When In4PN3 (Cm) is calculated with GGA-PBEsol, the volume is 17.7 Å³ per atom.
When ordered Mg$_{0.5}$Hg$_{0.5}$S (P$\bar{4}$m2) (under 4 GPa) is calculated with GGA-PBEsol, the change in volume is -5.872 %.
We ran HSE06 on SrNiGaGe$_2$ (I4mm) and found that its density of states within about 0.2 eV of the Fermi level is 0.251 states/eV per atom.
We ran HSE06+D3(BJ) on ordered Ga$_{0.875}$Al$_{0.125}$Te (P3m1) (in the Ga$_7$AlSe$_8$ lattice) and found that its computed band gap is 0.25 eV.
When HfAuAl (F-43m) (+0.5% biaxial strain in the (001) plane) is calculated with SCAN, the energy relative to the unstrained cell is 0.677 meV/atom and the mean in-plane stress, positive in tension is 1.103 GPa.
When Sb$_4$S$_3$SeTe$_2$ (R3m) is calculated with r²SCAN+D3(BJ), the lattice constant a is 4.041 Å, the lattice constant c is 57.80 Å, the density is 5.590 g/cm³, the mean distance to the nearest neighbour is 2.823 Å, the shortest distance from Sb to its first shell of neighbours is 2.680 Å and the longest distance from Sb to its first shell of neighbours is 3.136 Å.
We ran HSE06 on Ti$_2$CN$_4$ (P$\bar{3}$m1) (in the Hf$_2$CN$_4$ lattice) and found that its computed band gap is 1.64 eV.
When HfCu$_2$In (Fm$\bar{3}$m) is calculated with r²SCAN (remark: doubtful: two programs disagree under PBEsol), the electron-phonon coupling constant λ is 0.298.
We ran GGA-PBEsol on Sr$_4$BiTeSBr (I$\bar{4}$m2) and found that its formation energy is -1.66 eV per atom.
When rock-salt PbTe (Fm-3m) is calculated with r²SCAN+SOC, the volume is 34.7 Å³ per atom. Measurements on it find a volume of 33.36 Å³/atom (120 K, diffraction).
We ran SevenNet-0 (machine-learned potential) on NbO (Pm$\bar{3}$m) (biaxial ε$_∥$ = +2%, (110) plane) and found that its energy relative to the unstrained cell is 7.521 meV/atom and its mean in-plane stress, positive in tension is 4.664 GPa.
When AuGaSe$_2$ (P4$_2$/m) is calculated with r²SCAN, the elastic Debye temperature is 109.7 K.